Simulation summary

r²SCAN run on La4Ir2Sn3Ge2 in C2/m, #12 finished: EFG Vzz (Ir) = 17.0 ×10²¹ V/m², asymmetry parameter of the electric field gradient at Ir = 0.37, magnitude of the Ir quadrupole coupling constant = 335 MHz, position of the highest-frequency peak in the iridium NQR spectrum = 171 MHz
G₀W₀@PBE run on RbCuZrS3 in Cmcm, #63, on the r2SCAN structure finished: theoretical minimum direct band gap = 1.76 eV [experiment: band gap 1.44 eV (diffuse reflectance)]
r²SCAN+U run on YVO3 in P2_1/c, #14 finished: bulk modulus = 199 GPa
r²SCAN with spin–orbit coupling run on Sc4MnAg3 in P4/mmm finished: magnetocrystalline anisotropy energy per unit volume = 0.015 MJ/m³, magnetocrystalline anisotropy (MCA) = 0.015 meV per magnetic atom